First-principles data

ScFe2 [Fd-3m] | DFT (r2SCAN) | density ρ: 5.96 g/cc | formation energy ΔEcp relative to the most competing phases: -76 meV per atom | cohesive energy Ec: 4.62 eV per atom | total density of states (TDOS) at EF: 0.63 per eV per atom
tin dichloride difluoride [I4/mmm] | hybrid DFT (HSE06) | theoretical Eg: 3.8 eV
AlPN2 [Pmn21] | DFT (r2SCAN) | magnetization M: 0.0 Bohr magnetons per atom
K4ZnBi2 [R-3m] | r2SCAN+rVV10 | mean atomic volume: 44 Å^3/atom [experiment: K4ZnBi2 (C2221): volume = 40.82 Å³/atom (293 K, diffraction)]
TiO2-II [Pbcn], temperature: 300 | DFT (r2SCAN) | largest principal value of the r2SCAN BTE lattice thermal conductivity tensor at room temperature: 9.09 W m⁻¹ K⁻¹ | directionally averaged lattice thermal conductivity κl at room temperature for a monoisotopic composition (Peierls–Boltzmann equation, r2SCAN): 7.66 W m⁻¹ K⁻¹ | r2SCAN BTE 4ph share of heat-carrying phonon scattering at room temperature: 7 % | r2SCAN BTE mean free path Λ50 at 50% thermal conductivity accumulation at room temperature: 21.2 nm
Li2BaGeS4 [I-42m] | r2SCAN+rVV10 | density ρ: 3.28 g/cc | formation energy ΔEcp relative to the most competing phases: -24 meV per atom | cohesive energy Ec: 4.19 eV per atom [experiment: density = 3.303 g/cm³ (tetragonal, X-ray density)]
LuNiGa2 [Cmcm] | DFT (r2SCAN) | average interband ε2 from 800 to 2500 nm: 25.8 | volume-normalized absorption cross-section of a small spherical particle in water, averaged over λ = 700–1350 nm: 5.2 μm² per μm³ | volume-normalized absorption cross-section of a small spherical particle in water, averaged over λ = 400–700 nm: 15.7 μm² per μm³
cadmium cyanamide [R-3m], gap: HSE06, wavelength: 589, thickness: 500 | DFT (r2SCAN) | theoretical Kane energy at the minimum direct band gap: 0.00 eV